According to GGA-PBE, the lithium bismuth niobium oxide Li2BiNbO6 (R-3) (biaxially strained by -1% in the (0001) plane) has an electron effective mass m* of 0.76 m₀. According to GGA-PBEsol, the zinc indium scandium oxide Zn3InScO6 (R3m) has a hole eff. mass (directional harmonic avg.) of 1.085 m₀. According to vdW-DF-cx, cesium trichlorotitanate(III) (P6_3/mmc) (biaxially strained by -1.5% in the (0001) plane) has a DOS near EF (about ±0.2 eV) of 0.570 states/eV per atom and a spin polarisation near the Fermi level of 88.41 %. Experiment gives NiSi (Pnma) a = 5.175, b = 3.332, c = 5.609 Å (diffraction, on the paper's own axes) and a density of 5.92 g/cm³ (orthorhombic, theoretical density). According to GGA-PBEsol, MnP-type nickel monosilicide has a lattice constant a of 5.113 angstrom, a unit-cell edge length b of 3.355 angstrom, a c-axis length of 5.503 angstrom, a ρ_calc of 6.106 g/cm3 and a nearest-neighbor distance averaged over all atoms of 2.263 angstrom.